First-principles data

| compound | space group | case | functional | remark | result | expt. |
|---|---|---|---|---|---|---|
| UAu2 | Cmmm | - | DFT (PBEsol) | - | cell parameter a 4.807 Å; cell length b 8.309 Å; c 2.926 Å; density ρ 17.96 g cm⁻³; mean nearest-neighbor separation 2.822 Å; minimum first-shell distance around Au 2.770 Å | - |
| pyrite-type ruthenium dioxide | - | - | r2SCAN meta-GGA | - | cell parameter a 4.844 Å; density ρ 7.777 g cm⁻³; mean nearest-neighbor separation 1.983 Å | a = 4.859 Å (time-of-flight neutron powder diffraction); RuO2 (P42/mnm): density 7.05 g/cm³ |
| Fe4CoNi3 | No. 123 | - | DFT (PBEsol) | - | cell parameter a 2.473 Å; c 14.09 Å; density ρ 8.835 g cm⁻³; mean nearest-neighbor separation 2.473 Å | - |
| gamma-lead tetragermanate | - | +2.4% uniaxial strain along [100] | r2SCAN meta-GGA | - | cell parameter a 7.543 Å; cell length b 11.42 Å; c 4.657 Å; density ρ 5.889 g cm⁻³; mean nearest-neighbor separation 1.811 Å; minimum first-shell distance around Ge 1.738 Å | PbGe4O9 (C2): a = 7.328, b = 11.447 Å (diffraction structure determination, on the paper's own axes); unstrained PbGe4O9 (otjisumeite): density 5.77 g/cm³ (single crystal, calculated from X-ray cell) |
| Hf2FeSi | Cmcm | - | DFT (PBEsol) | - | cell parameter a 3.254 Å; cell length b 18.91 Å; c 4.137 Å; density ρ 11.50 g cm⁻³; mean nearest-neighbor separation 2.560 Å | - |
| C2H5Cl | P21/c | at 2 GPa | r2SCAN+D3(BJ) | - | cell parameter a 5.019 Å; cell length b 9.210 Å; c 7.247 Å; density ρ 1.523 g cm⁻³; mean nearest-neighbor separation 1.177 Å; minimum first-shell distance around H 1.084 Å | C2H5Cl (P21/c): a = 5.282, b = 9.815 Å (single crystal, 100 K, single-crystal X-ray diffraction, on the paper's own axes) |
| Sr2TeBr2 | No. 166 | - | HSE06+D3 | - | cell parameter a 4.647 Å; c 30.22 Å; density ρ 4.078 g cm⁻³; mean nearest-neighbor separation 3.119 Å | - |
| TaRhNi4 | F-43m | - | r2SCAN meta-GGA | - | cell parameter a 6.587 Å; density ρ 12.05 g cm⁻³; mean nearest-neighbor separation 2.455 Å; minimum first-shell distance around Ta 2.732 Å; first-shell Ta bond distance (max.) 2.852 Å | - |
| In4NAs3 | Pmm2 | - | r2SCAN meta-GGA | - | cell parameter a 4.115 Å; cell length b 8.327 Å; c 5.757 Å; density ρ 5.876 g cm⁻³; mean nearest-neighbor separation 2.413 Å; minimum first-shell distance around In 2.201 Å | - |
| LiAgMoO4 | No. 82 | - | DFT (PBEsol) | - | cell parameter a 5.025 Å; c 8.532 Å; density ρ 4.236 g cm⁻³; mean nearest-neighbor separation 1.876 Å | - |
| Rh3Pb2S2 | No. 166 | +0.8% biaxial strain in the (0001) plane | r2SCAN meta-GGA | - | cell parameter a 5.795 Å; c 13.85 Å; density ρ 9.736 g cm⁻³; mean nearest-neighbor separation 2.475 Å; minimum first-shell distance around Rh 2.316 Å; first-shell Rh bond distance (max.) 2.316 Å | Rh3Pb2S2 (rhodoplumsite, rhombohedral, R-3m): a = 5.73 Å (natural mineral); unstrained Rh3Pb2S2 (rhodplumsite, R-3m): density 9.74 g/cm³ (calculated from cell, X-ray) |
| SrPd2AsP3 | No. 44 | -1.6% biaxial strain in the (010) plane | r2SCAN meta-GGA | - | cell parameter a 5.595 Å; cell length b 7.081 Å; c 7.008 Å; density ρ 5.601 g cm⁻³; mean nearest-neighbor separation 2.386 Å; minimum first-shell distance around As 2.279 Å | - |
| La2CoSiGe | No. 8 | -1.6% uniaxial strain along [100] | r2SCAN meta-GGA | - | cell parameter a 10.98 Å; cell length b 4.216 Å; c 10.96 Å; density ρ 6.425 g cm⁻³; mean nearest-neighbor separation 2.623 Å; minimum first-shell distance around Ge 2.471 Å | - |
| Ga4AlN2As3 | R3m | at 5 GPa | r2SCAN meta-GGA | - | cell parameter a 3.607 Å; c 44.99 Å; density ρ 5.489 g cm⁻³; mean nearest-neighbor separation 2.146 Å; minimum first-shell distance around As 2.311 Å; first-shell As bond distance (max.) 2.407 Å | - |
| Zr3MoRu2Si3 | No. 38 | -0.5% uniaxial strain along [001] | r2SCAN meta-GGA | - | cell parameter a 3.508 Å; cell length b 11.89 Å; c 6.932 Å; density ρ 7.535 g cm⁻³; mean nearest-neighbor separation 2.581 Å; minimum first-shell distance around Si 2.439 Å | - |
| Ba2CaNbO6 | C2/m | - | r2SCAN meta-GGA | - | cell parameter a 10.41 Å; cell length b 5.998 Å; c 6.049 Å; density ρ 5.430 g cm⁻³; mean nearest-neighbor separation 2.168 Å; β angle of the conventional unit cell 125.4 ° | - |
| LaScOSe2 | No. 129 | - | r2SCAN meta-GGA | - | cell parameter a 4.000 Å; c 13.99 Å; density ρ 5.309 g cm⁻³; mean nearest-neighbor separation 2.497 Å | - |
| Cr4Al3 | No. 139 | +1.6% biaxial strain in the (001) plane | r2SCAN meta-GGA | doubtful | cell parameter a 3.041 Å; c 20.74 Å; density ρ 5.005 g cm⁻³; mean nearest-neighbor separation 2.568 Å; minimum first-shell distance around Al 2.596 Å; first-shell Al bond distance (max.) 3.156 Å | - |
| Nb6FeBi2 | P-62m | - | r2SCAN meta-GGA | - | cell parameter a 7.524 Å; c 3.473 Å; density ρ 10.05 g cm⁻³; mean nearest-neighbor separation 2.705 Å; first-shell Nb bond distance (max.) 3.473 Å | - |
| C3H9ClSi | No. 11 | at 0.5 GPa | HSE06+D3 | - | cell parameter a 6.139 Å; cell length b 7.488 Å; c 6.439 Å; density ρ 1.219 g cm⁻³; mean nearest-neighbor separation 1.217 Å; minimum first-shell distance around Cl 2.099 Å | C3H9ClSi (P21/m): a = 6.292, b = 7.735, c = 6.745 Å (single crystal, 157 K, single-crystal X-ray diffraction, on the paper's own axes) |
| LiCdI3 | No. 12 | +1.6% uniaxial strain along [100] | HSE06+D3 | - | cell parameter a 14.90 Å; cell length b 4.326 Å; c 11.96 Å; density ρ 4.320 g cm⁻³; mean nearest-neighbor separation 2.810 Å; minimum first-shell distance around Li 2.844 Å | - |
| Ga5As2Sb3 | R3m | - | r2SCAN meta-GGA | - | cell parameter a 4.212 Å; c 51.59 Å; density ρ 5.429 g cm⁻³; mean nearest-neighbor separation 2.534 Å; minimum first-shell distance around Sb 2.607 Å; first-shell Sb bond distance (max.) 2.659 Å | - |
| Cu5Zn4In | No. 123 | +0.8% uniaxial strain along [110] | r2SCAN meta-GGA | - | cell parameter a 3.035 Å; c 14.45 Å; density ρ 8.661 g cm⁻³; mean nearest-neighbor separation 2.558 Å; minimum first-shell distance around In 2.779 Å; first-shell In bond distance (max.) 3.113 Å | - |
| Ni4SiGe3 | No. 6 | +1.5% biaxial strain in the (010) plane | r2SCAN meta-GGA | - | cell parameter a 5.367 Å; cell length b 3.333 Å; c 5.850 Å; density ρ 7.628 g cm⁻³; mean nearest-neighbor separation 2.321 Å; minimum first-shell distance around Si 2.268 Å | - |